Simulation summary

Task: estimate the HSE06+D3 result for C4H10N4O2 (P-1) (at 1 gigapascals) (remark: doubtful: the cells may differ in a second way, such as a distortion that only some of them made, so their differences needn't come from the stated change).
Answer: calculated direct band gap 6.495 eV and m_h* (harmonic average over directions) 7.274 m₀

Q: What does HSE06+D3 give for AgNCO (P21/m) (at 4.5 gigapascals)?
A: The calculated direct band gap is 4.647 eV.

Q: What does optB86b-vdW give for Rb3TaS4 (I-43m) (same cell size and shape as Rb3TaSe4)?
A: The calculated direct band gap is 2.591 eV.

Task: estimate the HSE result for TlNaBi2Ti4O12 (Amm2).
Answer: calculated direct band gap 3.180 eV

Task: estimate the rSCAN result for Cd5OTe4 (I-4m2).
Answer: calculated direct band gap 0.824 eV

Task: estimate the HSE result for CaAu2SiS4 (I222) (on the lattice of SrAu2SiS4).
Answer: calculated direct band gap 2.701 eV

Task: estimate the r²SCAN result for Au5FCl4 (I4/mmm).
Answer: calculated direct band gap 1.566 eV

In experiments on Ca2InSbO6 (P21/c), the band gap is 4.5 eV (powder, diffuse reflectance).
Task: estimate the HSE result for Ca2InSbO6 (R3).
Answer: calculated direct band gap 4.049 eV and m_h* (harmonic average over directions) 2.861 m₀

Q: What does LDA give for La2Zr2O7 pyrochlore ((001)-plane biaxial strain: +2%, cell clamped out of plane)?
A: The calculated direct band gap is 3.907 eV.

Task: estimate the PBE0 result for Cu4AlGa2BS8 (C2).
Answer: calculated direct band gap 3.448 eV

Q: What does B3PW91 give for C12H18Cd2Cl4N6S2 (P-1)?
A: The calculated direct band gap is 4.724 eV.

Q: What does LDA give for MgZrTe2 (P63/mmc) (at 1 gigapascals)?
A: The calculated direct band gap is 0.392 eV.

Task: estimate the evGW@r2SCAN result for Hg2Be4Se3Te3 (P3m1).
Answer: calculated direct band gap 0.828 eV

Q: What does GW (G0W0 from r2SCAN) give for Ca2CdPBi (Cmc21) (-1.5% uniaxial deformation along [100])?
A: The calculated direct band gap is 0.947 eV.

Q: What does HSE06+D3(BJ) give for C4H6N4O3Te2 (P-1)?
A: The calculated direct band gap is 3.475 eV.

Task: estimate the GW (G0W0 from r2SCAN) result for SnSi4O9 (C2) (at 3 gigapascals).
Answer: calculated direct band gap 5.450 eV

Task: estimate the PBEsol+SOC result for Ga2Al4P5As (P3m1) (-1.5% biaxial strain in the (0001) plane).
Answer: calculated direct band gap 1.696 eV

In the lab, MgGeN2 (Pna21) shows a band gap of 4.28 eV (film, optical transmittance).
Q: What does TPSS give for MgGeN2 (Cm)?
A: The calculated direct band gap is 1.468 eV.

Task: estimate the HSE result for CaSeO3 (P21/c) (-0.75% biaxial strain in the (010) plane).
Answer: calculated direct band gap 6.071 eV

Q: What does LDA give for AuCl3 (P21/c)?
A: The calculated direct band gap is 1.164 eV.

Task: estimate the DD-PBE0 result for CdPb4Se5 (I4/mmm) ((110) plane strained biaxially by -1%).
Answer: calculated direct band gap 0.772 eV

Task: estimate the r2SCAN0 result for Cd2Zn2SSe3 (P3m1).
Answer: calculated direct band gap 2.922 eV

Task: estimate the evGW@r2SCAN result for KAgHgS2 (C2/m) (-3% biaxial strain in the (010) plane).
Answer: calculated direct band gap 1.228 eV

Q: What does HSE give for K2SiS3 (C2/m)?
A: The calculated direct band gap is 3.925 eV.

Task: estimate the HSE06+D3 result for Al2TeSe (P3m1).
Answer: calculated direct band gap 2.256 eV

Task: estimate the WC result for Sn3GeO8 (Immm) ((001) plane strained biaxially by -1.6%).
Answer: calculated direct band gap 1.406 eV

Q: What does M05 give for MgZn5S6 (C222) (-2% uniaxial deformation along [001])?
A: The calculated direct band gap is 4.425 eV and the 50th-percentile optical transition energy is 8.624 eV.

Q: What does r²SCAN give for In3BP4 (R3m) (remark: doubtful: the gap is so narrow that the bands may be crossed or inverted)?
A: The calculated direct band gap is 0.058 eV.

Q: What does TASK give for Ba2Ge2AsP3 (C2) (+0.8% uniaxial deformation along [001])?
A: The calculated direct band gap is 1.510 eV.

Task: estimate the rev-vdW-DF2 result for ZrPt2Se6 (C2/m) (+2.4% biaxial strain in the (001) plane, other dimensions held).
Answer: calculated direct band gap 0.577 eV

Task: estimate the HSE result for Mg4Sn4Te3SSe4 (P1).
Answer: calculated direct band gap 1.335 eV

Q: What does PBE0@PBE give for a sheet of Sn2SSe?
A: The calculated direct band gap is 1.889 eV.